Computed values

In experiments on BN (hexagonal (h-BN), P63/mmc), the smallest direct gap is 6.45 eV (film, doped, 300 K, photocurrent excitation spectroscopy). According to HSE06@PBE, h-boron nitride in No. 194 (+1% uniaxial strain parallel to [11$\bar{2}$0]) has a computed smallest direct gap of 4.773 eV.